SevenNet-0 (machine-learned potential) run on Zn2SiO4 phase II finished: formation energy per atom = -2.06 eV/atom [measured: Zn2SiO4 (willemite, R-3): formation enthalpy -1584 kJ/mol (298 K)]
PBEsol run on InAg2Gd in #123, P4/mmm chemical order, 67% hetero-pairs finished: formation energy per atom = -0.24 eV/atom
LDA run on SiGe3 in P-4m2 finished: formation energy per atom = 0.01 eV/atom
PBEsol run on Cu2SiS2Se in Imm2 finished: formation energy per atom = -0.43 eV/atom
PBEsol run on NiFeNb in #28 finished: formation energy per atom = -0.20 eV/atom
LDA run on Hg3MgSe3Te in #156 (remark: doubtful: it includes the strain energy of another functional's geometry) finished: formation energy per atom = -0.39 eV/atom
AM05 run on Ag2MgSiTe4 in #121 (remark: doubtful: it includes the strain energy of another functional's geometry) finished: formation energy per atom = -0.21 eV/atom
r²SCAN run on K2PdF3Cl in Amm2 finished: formation energy per atom = -2.20 eV/atom
optB86b-vdW run on Ge5STe4 in #12 (remark: doubtful: it includes the strain energy of another functional's geometry) finished: formation energy per atom = -0.16 eV/atom
r²SCAN+D3(BJ) run on TeSeO4 in #5 (remark: doubtful: it includes the strain energy of another functional's geometry) finished: formation energy per atom = -0.88 eV/atom
HSE06 run on BiTe in #225 finished: formation energy per atom = -0.03 eV/atom [measured: BiTe (P-3m1): formation enthalpy -34 kJ/mol (298 K, EMF of concentration cells)]
r²SCAN run on RhIr2Cr in #123 finished: formation energy per atom = -0.21 eV/atom
LDA run on C6H12AgN2O8 in #2 (remark: doubtful: it includes the strain energy of another functional's geometry) finished: formation energy per atom = -0.72 eV/atom
LDA run on In2CuAu2Co in #156 (remark: doubtful: it includes the strain energy of another functional's geometry) finished: formation energy per atom = 0.05 eV/atom
PET-OMAD-S (machine-learned potential) run on In2ScSe4 in #166 (remark: doubtful: it includes the strain energy of another functional's geometry) finished: formation energy per atom = -0.85 eV/atom
optB88-vdW run on CTe2 in P42/mnm finished: formation energy per atom = 1.12 eV/atom